How well do first-principles methods describe gamma-Au5Zn8?

Lattice constant a: expt.: 9.268 Å (gamma-brass type) | calculated: PBE 9.427 Å
Volume: expt.: 15.32 Å³/atom (diffraction) | calculated: PET-OMat-S (machine-learned potential) 16.14 Å³/atom; r2SCAN 15.49 Å³/atom; PBE 16.11 Å³/atom